Calculated properties

HSE06 gives Ba3AlO4F in I4/mcm a calculated lowest direct band-gap energy E_dir of 5.479 eV and a directionally averaged hole effective mass (harmonic mean) of 1.797 m_e.

HSE06 predicts that ordered Mg0.2Zn0.8Se0.2Te0.8 in Imm2 has a calculated lowest direct band-gap energy E_dir of 2.299 eV.

LDA+U predicts that RbNa2AgO2 in Pnnm has a calculated lowest direct band-gap energy E_dir of 1.969 eV.

SCAN gives ordered ZnSe0.5Te0.5 in R3m a calculated lowest direct band-gap energy E_dir of 0.921 eV. Measurements on ZnSe0.5Te0.5 (alloy, F-43m) find a band gap of 2.3 eV.

DD-r2SCANH predicts that ordered Sc0.5Al0.5N in P4/mmm (+1.2% biaxial strain parallel to (001)) has a calculated lowest direct band-gap energy E_dir of 1.865 eV.

HSE06 gives SrCa5O6 in C2/m (ε_biax = -1.5% in the (001) plane, all other strains zero) a calculated lowest direct band-gap energy E_dir of 5.448 eV.

HSE06 predicts that CaAl2O4 in P21/m (ε_[100] = +2.4%, uniaxial) has a calculated lowest direct band-gap energy E_dir of 6.844 eV.

HSE06 gives ZrSiC2 in P63mc a calculated lowest direct band-gap energy E_dir of 1.262 eV.

HSE06 predicts that TiSi2C3 in Pmm2 has a calculated lowest direct band-gap energy E_dir of 2.337 eV.

HSE06 gives BaAl2SiSe6 in P1 (+1.2% biaxial strain parallel to (010)) a calculated lowest direct band-gap energy E_dir of 3.504 eV, an E(ε) − E(0) of 1.246 meV per atom and an avg. in-plane stress (+ = tension) of 0.598 GPa.

HSE06 gives Cd5HgSe4Te2 in P3m1 a calculated lowest direct band-gap energy E_dir of 0.583 eV.

DD-PBE0 predicts that SnPtS3Se in Cm has a calculated lowest direct band-gap energy E_dir of 1.751 eV.

AM05 predicts that MgGa2HfO6 in R3 has a calculated lowest direct band-gap energy E_dir of 3.782 eV.

DSH gives YScInN3 in I4mm (+0.8% biaxial strain parallel to (001)) a calculated lowest direct band-gap energy E_dir of 1.942 eV.

mTASK predicts that Ti2Pt2PbSi in P-4m2 has a calculated lowest direct band-gap energy E_dir of 1.177 eV.

N12-SX predicts that ordered BaS0.5Se0.5 in R-3m (under uniaxial strain of -2.4% in the [0001] direction, other dimensions fixed) has a calculated lowest direct band-gap energy E_dir of 3.192 eV.

DD-RSH-CAM gives ordered Cd0.5Zn0.5Se in R3m (-2% biaxial strain parallel to (0001)) a calculated lowest direct band-gap energy E_dir of 1.905 eV. In experiments on unstrained Cd0.5Zn0.5Se (alloy, F-43m), the band gap is 2.1 eV (experimental value quoted from Adachi's 2009 compilation).

evGW@r2SCAN gives MgZn3Se4 in Pm a calculated lowest direct band-gap energy E_dir of 3.320 eV.

HSE06 gives pyrochlore Lu2Ti2O7 in Fd-3m (+0.5% uniaxial strain along [001]) a calculated lowest direct band-gap energy E_dir of 4.341 eV.

rev-vdW-DF2 predicts that ordered In0.5Ga0.5N in R3m (remark: doubtful: the gap is so narrow that the bands may be crossed or inverted) has a calculated lowest direct band-gap energy E_dir of 0.088 eV. Experimentally, In0.5Ga0.5N (alloy, wurtzite, P63mc) has a band gap of 1.75 eV (film, 295 K, optical absorption).

CAM-B3LYP gives SnSi3Ge6 in Cm a calculated lowest direct band-gap energy E_dir of 3.544 eV.

HSE06 predicts that Mg5STe4 in I-4m2 has a calculated lowest direct band-gap energy E_dir of 3.032 eV.

vdW-DF3-opt2 predicts that WO3 in Im-3 has a calculated lowest direct band-gap energy E_dir of 1.184 eV. As measured, WO3 (P21/c) has a smallest direct gap of 3.5 eV (direct optical gap, photoelectrochemical).

PBEsol gives ordered Mg0.4Cd0.6S in R-3m a calculated lowest direct band-gap energy E_dir of 1.313 eV.

HISS gives ordered Hg0.8Mg0.2S0.8Te0.2 in Imm2 a calculated lowest direct band-gap energy E_dir of 0.724 eV and a directionally averaged hole effective mass (harmonic mean) of 0.257 m_e.

B3PW91 predicts that wurtzite CdS in P63mc (-1% uniaxial strain along [0001]) has a calculated lowest direct band-gap energy E_dir of 2.542 eV. Experiment gives unstrained CdS (P63mc) a band gap of 2.58 eV (at 1.3 K).

r2SCAN+rVV10 gives 1T-HfS2 (sheared by +1.5% between the [1-100] and [11-20] axes) a calculated lowest direct band-gap energy E_dir of 2.177 eV.

GLLB-SC gives double perovskite Sr2AlTaO6 in Fm-3m a calculated lowest direct band-gap energy E_dir of 6.290 eV.

HSE06 gives ordered ZnS0.5Te0.5 in R3m a calculated lowest direct band-gap energy E_dir of 1.244 eV.

TM predicts that ordered Ga0.75Al0.25As0.5Sb0.5 in Pmm2 (-0.8% biaxial strain parallel to (100)) has a calculated lowest direct band-gap energy E_dir of 0.348 eV.

r2SCAN0 predicts that InGaZnO4 in R3m (-3% biaxial strain parallel to (0001)) has a calculated lowest direct band-gap energy E_dir of 4.049 eV. In experiments on unstrained InGaZnO4 (R-3m), the band gap is 3.27 eV (powder, optical gap).

rev-vdW-DF2 predicts that SnZrSe4 in I-4 has a calculated lowest direct band-gap energy E_dir of 0.899 eV.